{"formula": "Ga6PAs2Sb3", "sg": "No. 8", "case": "neutral antimony monovacancy (V_Sb) (site 2 of 3), simulation box of 36 atoms", "xc": "PBEsol", "calculated maximum gap around the Fermi energy [eV]": 0.202, "calculated HOMO-LUMO energy gap ΔEHL [eV]": 0.000}
{"formula": "fergusonite lanthanum niobate", "case": "lutetium substituting for lanthanum (Lu_La), substitution level 1/4", "xc": "HSE06", "remark": "doubtful: the cells may differ in a second way, such as a distortion that only some of them made, so their differences needn't come from the stated change", "calculated maximum gap around the Fermi energy [eV]": 5.609, "calculated HOMO-LUMO energy gap ΔEHL [eV]": 5.609, "measured": "LaNbO4 (C2/c): optical gap 4.35 eV (from a fit that allows for excitons, at an unstated temperature, by diffuse reflectance, on a powder)"}
{"formula": "KLaSiSe4", "sg": "P21", "case": "Ga substituting for Si, 1 in 4", "xc": "PBEsol", "calculated maximum gap around the Fermi energy [eV]": 1.488, "calculated HOMO-LUMO energy gap ΔEHL [eV]": 0.000}
{"formula": "Ag2HgGeTe4", "sg": "I-4", "case": "Tl substituting for Hg, 1 in 4", "xc": "HSE06", "calculated maximum gap around the Fermi energy [eV]": 0.249, "calculated HOMO-LUMO energy gap ΔEHL [eV]": 0.000}
{"formula": "Ba3Tb2O5Cl2", "sg": "No. 139", "xc": "HISS", "remark": "doubtful", "calculated maximum gap around the Fermi energy [eV]": 4.791}
{"formula": "Cu2TlInS4", "sg": "No. 82", "xc": "HSE06", "remark": "doubtful", "calculated maximum gap around the Fermi energy [eV]": 0.547}
{"formula": "InAl5Sb6", "sg": "No. 6", "case": "neutral antimony monovacancy (V_Sb) (site 2 of 6), simulation box of 24 atoms", "xc": "r²SCAN+rVV10", "calculated maximum gap around the Fermi energy [eV]": 0.298, "calculated HOMO-LUMO energy gap ΔEHL [eV]": 0.000}
{"formula": "HfTiO4 (hafnium titanate)", "sg": "No. 30", "case": "neutral titanium monovacancy (V_Ti), simulation box of 24 atoms", "xc": "PBEsol", "remark": "doubtful", "calculated maximum gap around the Fermi energy [eV]": 2.485, "measured": "HfTiO4 (orthorhombic, Pbcn): optical gap 3.42 eV (film, annealed, indirect allowed transition, XPS Hf:Ti 0.38:0.62, optical absorption)"}
{"formula": "Ag3P11", "sg": "No. 8", "case": "gold substituting for silver (Au_Ag) (site 3 of 3), substitution level 1/6", "xc": "r2SCAN", "calculated maximum gap around the Fermi energy [eV]": 0.904, "calculated HOMO-LUMO energy gap ΔEHL [eV]": 0.904}
{"formula": "delafossite AgInO2", "sg": "R-3m", "case": "Sb substituting for Ag, 1 in 7", "xc": "HSE06", "calculated maximum gap around the Fermi energy [eV]": 0.810, "calculated HOMO-LUMO energy gap ΔEHL [eV]": 0.703, "net spin magnetization integrated over the cell [μ_B]": 2, "measured": "undoped AgInO2 (3-layer polytype, R-3m): band gap 2.1 eV (powder, diffuse reflectance)"}
{"formula": "TiSiC2", "sg": "No. 115", "case": "boron substituting for carbon (B_C), substitution level 1/16", "xc": "HSE06", "calculated maximum gap around the Fermi energy [eV]": 1.460, "calculated HOMO-LUMO energy gap ΔEHL [eV]": 1.460, "net spin magnetization integrated over the cell [μ_B]": 1, "max. atomic spin moment ms [μ_B]": 0.316}
{"formula": "Al6Ge5", "sg": "R-3c", "xc": "HSE06", "calculated maximum gap around the Fermi energy [eV]": 0.853, "calculated HOMO-LUMO energy gap ΔEHL [eV]": 0.853}
{"formula": "BeCd3S4", "sg": "No. 215", "case": "selenium substituting for sulfur (Se_S), substitution level 1/16", "xc": "DD-RSH-CAM", "calculated maximum gap around the Fermi energy [eV]": 3.088, "calculated HOMO-LUMO energy gap ΔEHL [eV]": 3.088}
{"formula": "wolframite indium tantalate", "sg": "No. 13", "case": "scandium substituting for indium (Sc_In), substitution level 1/4", "xc": "PBEsol", "calculated maximum gap around the Fermi energy [eV]": 3.648, "calculated HOMO-LUMO energy gap ΔEHL [eV]": 3.648}
{"formula": "Pb3SnTe4", "sg": "No. 65", "case": "selenium substituting for tellurium (Se_Te) (next to 4 Pb and 2 Sn), substitution level 1/16", "xc": "HSE06", "remark": "doubtful: the cells may differ in a second way, such as a distortion that only some of them made, so their differences needn't come from the stated change", "calculated maximum gap around the Fermi energy [eV]": 0.755, "calculated HOMO-LUMO energy gap ΔEHL [eV]": 0.755}
{"formula": "Mg2SeTe", "sg": "R-3m", "case": "neutral Mg vacancy, 52-atom cell", "xc": "PBEsol+D3", "calculated maximum gap around the Fermi energy [eV]": 0.615, "calculated HOMO-LUMO energy gap ΔEHL [eV]": 0.000}